Simulation summary

NiAs-type ScTe, -1% uniaxial strain along [1-100] by r²SCAN => V/N 25.5 Å^3/atom
Ir₂ZnAl (space group #123) by HSE => V/N 13.4 Å^3/atom
Ga5Al2P3Sb4 (space group R3m) by PBE0 => V/N 25.1 Å^3/atom
La₃Tl₃S₃Te₂Se (space group #8) by GGA-PBEsol => V/N 31.1 Å^3/atom
BaNiBr6 (space group R-3m) by GGA-PBEsol => V/N 27.4 Å^3/atom
CsCd₄P₃ (space group #123) by PET-OMat-S (machine-learned potential) => V/N 27.1 Å^3/atom
Bi2TeSe2 (space group C2/m) by LDA => V/N 29.3 Å^3/atom; vs observed: Bi2TeSe2 (R-3m): volume 29.43 Å³/atom (diffraction)
YCoIrGe₂ (space group #119) by r2SCAN-L => V/N 16.8 Å^3/atom